Computed values

Formula & Symmetry & Case & Method & Remark & Result & experiment \\
\hline
hexagonal WSSe & P-6m2, hexagonal & -3% (0001) biaxial strain, out-of-plane dimension fixed & PBE+D3(BJ) & doubtful & reciprocal of the direction-averaged inverse hole effective mass 0.635 m0 & - \\
cubic Lu2Si2O7 & Fd-3m, cubic & uniaxial ε_[110] = +1%, ε⊥ = 0 & r²SCAN & doubtful & reciprocal of the direction-averaged inverse hole effective mass 1.349 m0 & - \\
rhombohedral ordered In0.4Al0.6As & R3m, rhombohedral & ε_biax = -3% in the (0001) plane & PBEsol & - & reciprocal of the direction-averaged inverse hole effective mass 0.149 m0; E(ε) − E(0) 20.37 meV/atom; mean in-plane stress σ∥ (positive = tensile) -4.511 GPa & - \\
wurtzite H4NF & - & ε_biax = -0.5% in the (0001) plane & r²SCAN & doubtful & reciprocal of the direction-averaged inverse hole effective mass 7.364 m0 & - \\
tetragonal LaLuAl2O6 & I-42m, tetragonal & ε_biax = -2.4% in the (100) plane & PBEsol & - & reciprocal of the direction-averaged inverse hole effective mass 1.007 m0; mean in-plane stress σ∥ (positive = tensile) -11.69 GPa & - \\
LiInTe2 & I4/mcm & - & PBEsol & - & reciprocal of the direction-averaged inverse hole effective mass 0.431 m0 & - \\
MgSc2S4 thiospinel & - & - & PBEsol & - & reciprocal of the direction-averaged inverse hole effective mass 0.542 m0 & - \\
calcite-type NiCO3 & - & - & r²SCAN & doubtful & reciprocal of the direction-averaged inverse hole effective mass 3.473 m0 & - \\
monoclinic InAl5N6 & Cm, monoclinic & ε_biax = -1.2% in the (100) plane & PBEsol & doubtful & reciprocal of the direction-averaged inverse hole effective mass 0.956 m0 & - \\
rhombohedral ordered CdS0.8Se0.2 & R3m, rhombohedral & - & LAK & - & reciprocal of the direction-averaged inverse hole effective mass 0.464 m0 & - \\
SiZr2GeO8 & Pmm2 & at 2 GPa & PBE+D3(BJ) & doubtful & reciprocal of the direction-averaged inverse hole effective mass 1.385 m0 & - \\
trigonal Y3Sc2InN6 & P3m1, trigonal & - & r²SCAN & - & reciprocal of the direction-averaged inverse hole effective mass 0.446 m0; modulus of rigidity (Hill average) 119.9 GPa; Hill-averaged Young's modulus 295.2 GPa; second-order elastic constant C11 356.4 GPa; second-order elastic constant C12 104.7 GPa & - \\
hexagonal ZrSiC2 & P6_3mc, hexagonal & uniaxial ε_[0001] = -2.25%, ε⊥ = 0 & r²SCAN & - & reciprocal of the direction-averaged inverse hole effective mass 0.750 m0; E(ε) − E(0) 7.916 meV/atom; uniaxial normal stress (compression negative) -8.591 GPa & - \\
BaSrZr2O6 & Amm2 & +1.5% shear strain between [010] and [001] & PBE & doubtful & reciprocal of the direction-averaged inverse hole effective mass 1.445 m0 & - \\
orthorhombic ordered Hf0.25Zr0.25Ti0.5O2 & C222, orthorhombic & +0.8% uniaxial strain parallel to [001] & PBE & doubtful & reciprocal of the direction-averaged inverse hole effective mass 2.579 m0 & - \\
YInTe2Cl2 & - & freestanding sheet, biaxial in-plane strain ε = +4.8% & revPBE & - & reciprocal of the direction-averaged inverse hole effective mass 0.931 m0 & - \\
monoclinic NbVO5 & Cm, monoclinic & - & rSCAN & - & reciprocal of the direction-averaged inverse hole effective mass 2.052 m0 & - \\
orthorhombic AlB7N8 & Pmm2, orthorhombic & - & r2SCAN+D4 & doubtful & reciprocal of the direction-averaged inverse hole effective mass 1.272 m0 & - \\
orthorhombic KBiHf2O6 & Pmm2, orthorhombic & -1.5% uniaxial strain parallel to [100] & PBEsol & doubtful & reciprocal of the direction-averaged inverse hole effective mass 1.671 m0 & - \\
tetragonal Li5AgO2S & P4/mmm, tetragonal & - & PBE & - & reciprocal of the direction-averaged inverse hole effective mass 1.150 m0 & - \\
CsCl-type CsAu & - & +1.2% uniaxial strain parallel to [001] & r2SCAN+D3(BJ) & - & reciprocal of the direction-averaged inverse hole effective mass 0.191 m0; E(ε) − E(0) 0.266 meV/atom; uniaxial normal stress (compression negative) 0.189 GPa & - \\
TiWO5 & I4mm & on the lattice of HfWO5 & PBEsol & doubtful & reciprocal of the direction-averaged inverse hole effective mass 1.505 m0 & - \\
trigonal Ca2PF & P-3m1, trigonal & - & PBEsol & - & reciprocal of the direction-averaged inverse hole effective mass 0.415 m0 & - \\
orthorhombic GeS & - & - & rev-vdW-DF2 & doubtful: the k-points may have missed a band edge, or a crossing of bands & reciprocal of the direction-averaged inverse hole effective mass 0.527 m0 & hole mass = 2.44 m_e (orthorhombic layered, along c, 77 K, ARPES) \\
hexagonal ordered Ge0.5Si0.5C & P-6m2, hexagonal & -0.5% uniaxial strain parallel to [0001] & PBE+D3(BJ) & - & reciprocal of the direction-averaged inverse hole effective mass 0.521 m0 & - \\
orthorhombic BaHgGeSe4 & Ama2, orthorhombic & - & LAK & - & reciprocal of the direction-averaged inverse hole effective mass 0.802 m0 & - \\
B-Ta2O5 & C2/c & +2.25% biaxial strain in the (010) plane, other dimensions held & r²SCAN & - & reciprocal of the direction-averaged inverse hole effective mass 2.771 m0; E(ε) − E(0) 12.67 meV/atom; mean in-plane stress σ∥ (positive = tensile) 7.752 GPa & - \\
Ruddlesden-Popper Sr2SnO4 & I4/mmm, tetragonal & ε_biax = +2% in the (001) plane & WC & - & reciprocal of the direction-averaged inverse hole effective mass 1.367 m0; E(ε) − E(0) 7.941 meV/atom; mean in-plane stress σ∥ (positive = tensile) 4.024 GPa & - \\
ordered MoSe1.75S0.25 & - & freestanding sheet, biaxial in-plane strain ε = -1% & PBE & - & reciprocal of the direction-averaged inverse hole effective mass 0.668 m0 & - \\
trigonal CaMg2Sb2 & P-3m1, trigonal & +1.2% uniaxial strain parallel to [1-100] & GLLB-SC & - & reciprocal of the direction-averaged inverse hole effective mass 0.262 m0 & - \\
trigonal ordered WSe1.25Te0.75 & P3m1, trigonal & -2.25% uniaxial strain parallel to [1-100] & PBE+D3(BJ) & doubtful: the gap is so narrow that the bands may be inverted & reciprocal of the direction-averaged inverse hole effective mass 1.353 m0 & - \\
monoclinic ordered Sn0.25Si0.75O2 & C2/m, monoclinic & -3% (010) biaxial strain, out-of-plane dimension fixed & PBE & - & reciprocal of the direction-averaged inverse hole effective mass 1.291 m0; E(ε) − E(0) 29.70 meV/atom; mean in-plane stress σ∥ (positive = tensile) -18.48 GPa & - \\